Crystal & Symmetry & Case & Method & Remark & Highest zone-center phonon frequency [cm⁻¹] & observed \\
\hline
KPdS6Br & P312, #149 & - & SevenNet-0 (machine-learned potential) & without LO-TO splitting & 431 & - \\
Ca3AsBrCl2 & P4/mmm & - & GAM & without LO-TO splitting & 226 & - \\
RuPdNi2Ge2 & P4mm, #99 & - & GGA-PBEsol & without LO-TO splitting & 300 & - \\
VB2 & P63/mmc & - & r²SCAN & without LO-TO splitting & 998 & - \\
rhombohedral Bi2Te3 & R-3m & +3% uniaxial strain along [11-20] & HSE06+D3(BJ) & without LO-TO splitting & 150 & unstrained Bi2Te3 (R-3m): highest zone-centre phonon 132.1 cm⁻¹ (Raman) \\
ScBi2SbS6 & P1, #1 & - & GGA-PBEsol & without LO-TO splitting & 331 & - \\
CsCaSb & P4/nmm, #129 & - & GGA-PBEsol & without LO-TO splitting & 193 & - \\
Sr3GaO & Pm-3m, #221 & - & PET-OMAD-S (machine-learned potential) & without LO-TO splitting & 247 & - \\